## Cu3FeSi4 (No. 146)
PET-OMat-S (machine-learned potential) results
remark: without LO-TO splitting
highest-frequency Γ mode without LO–TO splitting: 329 1/cm

## CoAgSn2 (No. 31)
MACE-MPA-0 (machine-learned potential) results
remark: without LO-TO splitting
highest-frequency Γ mode without LO–TO splitting: 210 1/cm

## HfWN2 (P-6m2)
LDA results
remark: without LO-TO splitting
highest-frequency Γ mode without LO–TO splitting: 598 1/cm

## Sc2GaAlO6 (No. 146)
SevenNet-l3i5 (machine-learned potential) results
remark: without LO-TO splitting
highest-frequency Γ mode without LO–TO splitting: 654 1/cm

## BiIn3PAs3 (No. 38)
PET-MAD-S 1.6 (machine-learned potential) results
remark: without LO-TO splitting
highest-frequency Γ mode without LO–TO splitting: 273 1/cm

## hexagonal boron nitride, -0.5% biaxial strain in the (0001) plane
rev-vdW-DF2 results
remark: without LO-TO splitting
highest-frequency Γ mode without LO–TO splitting: 1374 1/cm
measured: unstrained BN (hexagonal, AA' stacking, P63/mmc): highest zone-centre phonon = 1366 cm⁻¹ (Raman spectroscopy)

## LaOCl (P4/nmm), on the lattice of YOCl
PET-OMat-S+D3(BJ) (machine-learned potential) results
remark: without LO-TO splitting
highest-frequency Γ mode without LO–TO splitting: 521 1/cm

## TlCaCl3 (thallium calcium chloride) (No. 221)
LDA results
remark: without LO-TO splitting
highest-frequency Γ mode without LO–TO splitting: 335 1/cm

## NaBiTi2O6 (P4mm)
PW91 results
remark: doubtful: it relaxed to a cell whose proportions differ from the given one's by over 8%; without LO-TO splitting
highest-frequency Γ mode without LO–TO splitting: 774 1/cm

## Mn2PtPd (No. 47)
MACE-MPA-0 (machine-learned potential) results
remark: not the ground state; without LO-TO splitting
highest-frequency Γ mode without LO–TO splitting: 236 1/cm

## Ga2CS (No. 156)
GGA-PBEsol results
remark: without LO-TO splitting
highest-frequency Γ mode without LO–TO splitting: 638 1/cm

## CoPt3Si4 (No. 6)
GGA-PBE results
remark: without LO-TO splitting
highest-frequency Γ mode without LO–TO splitting: 443 1/cm

## SnO (Pmn21)
LDA results
remark: without LO-TO splitting
highest-frequency Γ mode without LO–TO splitting: 480 1/cm

## 2H-NbS2 (P63/mmc), at 8 GPa
GFN1-xTB (tight binding) results
remark: without LO-TO splitting
highest-frequency Γ mode without LO–TO splitting: 400 1/cm
measured: NbS2 (3-layer polytype, R3m) at ambient pressure: highest zone-centre phonon = 450 cm⁻¹ (Raman spectroscopy)

## Li2Pb (No. 227)
GGA-PBE results
remark: without LO-TO splitting
highest-frequency Γ mode without LO–TO splitting: 448 1/cm

## Al2NP (P3m1), at 10 GPa
PBE+D3 results
remark: without LO-TO splitting
highest-frequency Γ mode without LO–TO splitting: 695 1/cm

## BaAl4 (I4/mmm), at 6 GPa
GGA-PBEsol results
remark: without LO-TO splitting
highest-frequency Γ mode without LO–TO splitting: 387 1/cm

## CdZn4S5 (No. 119)
Stillinger-Weber (force field) results
remark: without LO-TO splitting
highest-frequency Γ mode without LO–TO splitting: 464 1/cm

## GaAl2AsSb2 (No. 44), at 6 GPa
r²SCAN results
remark: without LO-TO splitting
highest-frequency Γ mode without LO–TO splitting: 392 1/cm

## MnFe2Pd4Pt5 (No. 25)
SevenNet-l3i5 (machine-learned potential) results
remark: without LO-TO splitting
highest-frequency Γ mode without LO–TO splitting: 229 1/cm

## Ag3Cu2NiSn2 (No. 160)
SevenNet-l3i5 (machine-learned potential) results
remark: without LO-TO splitting
highest-frequency Γ mode without LO–TO splitting: 164 1/cm

## GeHf2N4 (No. 6)
PET-OMat-S (machine-learned potential) results
remark: without LO-TO splitting
highest-frequency Γ mode without LO–TO splitting: 859 1/cm

## TiSi4C5 (No. 160)
LDA results
remark: without LO-TO splitting
highest-frequency Γ mode without LO–TO splitting: 897 1/cm

## cubic perovskite KNiF3 (Pm-3m), +1.5% biaxial strain in the (001) plane
GGA-PBE results
remark: not the ground state; without LO-TO splitting
highest-frequency Γ mode without LO–TO splitting: 393 1/cm
measured: unstrained KNiF3 (Pm-3m): highest zone-centre phonon = 448 cm⁻¹ (at room temperature, by infrared reflectivity)

## CdMnSe2 (No. 160)
PET-OMat-S (machine-learned potential) results
remark: not the ground state; without LO-TO splitting
highest-frequency Γ mode without LO–TO splitting: 203 1/cm

## BeGeAs2 (No. 160)
PET-MAD-S 1.6 (machine-learned potential) results
remark: without LO-TO splitting
highest-frequency Γ mode without LO–TO splitting: 525 1/cm

## MgGeN2 (R3m), -1.6% biaxial strain in the (0001) plane
GGA-PBEsol results
remark: without LO-TO splitting
highest-frequency Γ mode without LO–TO splitting: 837 1/cm

## WMo (P4/mmm), on the lattice of WRu
GGA-PBE results
remark: without LO-TO splitting
highest-frequency Γ mode without LO–TO splitting: 254 1/cm

## SnC7 (No. 8)
PET-OMat-S (machine-learned potential) results
remark: without LO-TO splitting
highest-frequency Γ mode without LO–TO splitting: 1423 1/cm

## trigonal tellurium (No. 152), +0.75% biaxial strain in the (0001) plane
PBE+D3(BJ) results
remark: without LO-TO splitting
highest-frequency Γ mode without LO–TO splitting: 128 1/cm
measured: unstrained Te (crystalline tellurium, P3121): highest zone-centre phonon = 142 cm⁻¹ (Raman scattering)

## cobalt blue (CoAl2O4), +3.6% biaxial strain in the (001) plane, other dimensions held
rigid-ion Morse (force field) results
remark: without LO-TO splitting
highest-frequency Γ mode without LO–TO splitting: 863 1/cm
measured: unstrained CoAl2O4 (Fd-3m): highest zone-centre phonon = 755 cm⁻¹ (single crystal, Raman)

## Bi2O2Se (bismuth oxyselenide) (No. 139), +3.6% biaxial strain in the (110) plane
GGA-PBE results
remark: without LO-TO splitting
highest-frequency Γ mode without LO–TO splitting: 435 1/cm